{"compound": "VTe2", "system": "sheet, on the lattice of MoTe2", "method": "RPBE", "largest local magnetic moment (spin contribution) [μ_B]": 1.023}
{"compound": "SnPtS2Se2", "system": "two-dimensional crystal", "method": "DFT (PBEsol)", "heat of formation [eV/atom]": -0.41}
{"compound": "WGeSi", "space_group": "I4mm", "system": "+1% (001) biaxial strain", "method": "revPBE", "DOS within ~0.2 eV of E_F [states/eV per atom]": 0.168, "⟨v_F⟩ [10⁵ m/s]": 4.614, "energy difference ΔE with respect to the unstrained lattice [meV per atom]": 3.809, "average in-plane normal stress (+ tensile, − compressive) [GPa]": 4.125}
{"compound": "Hf2VCN2", "space_group": "Immm", "system": "+1.2% (001) biaxial strain", "method": "DFT (PBE)", "remark": "doubtful", "largest N–ligand distance in the first coordination shell [Å]": 2.270, "perpendicular strain ε_⊥ along the (001) normal [%]": -0.797}
{"compound": "MgHg2S3", "space_group": "P3m1", "method": "DFT (LDA)", "heat of formation [eV/atom]": -0.70}
{"compound": "3C-AlN", "method": "GW (G₀W₀@PBE)", "calculated smallest direct gap [eV]": 5.587, "measured": "AlN (F-43m): smallest direct gap = 5.93 eV (film, spectroscopic ellipsometry)"}
{"compound": "C3Si", "space_group": "P6_3mc", "method": "DFT (PBE)", "lowest q = 0 optical phonon frequency ν_opt (minus sign if imaginary) [1/cm]": 205.6}
{"compound": "PdNi3In2", "space_group": "P-6m2", "method": "DFT (PBEsol)", "cell parameter a [Å]": 5.044, "lattice constant c [Å]": 4.305, "mass density [g/cm^3]": 8.965, "average nearest-neighbor distance [Å]": 2.531, "minimum first-shell distance around In [Å]": 2.522, "largest In–ligand distance in the first coordination shell [Å]": 2.912}
{"compound": "Mg3CdHgSSe4", "space_group": "Pm", "system": "+2.4% biaxial strain in the (001) plane", "method": "DFT (PBE)", "calculated bandgap [eV]": 0.76}
{"compound": "ZrTiNb4N6", "space_group": "C2", "system": "at 3 GPa", "method": "DFT (r2SCAN)", "cell parameter a [Å]": 5.473, "length of lattice vector b [Å]": 9.179, "lattice constant c [Å]": 5.364, "mass density [g/cm^3]": 7.706, "average nearest-neighbor distance [Å]": 2.151, "minimum first-shell distance around Ti [Å]": 2.118}
{"compound": "Sb2S3", "system": "sheet", "method": "PBEsol+D3", "lowest q = 0 optical phonon frequency ν_opt (minus sign if imaginary) [1/cm]": 58.40}
{"compound": "Na2O", "space_group": "Pnma", "system": "+1% [100] uniaxial strain", "method": "DFT (PBE)", "remark": "doubtful", "reciprocal of the direction-averaged inverse hole effective mass [m_0]": 1.079}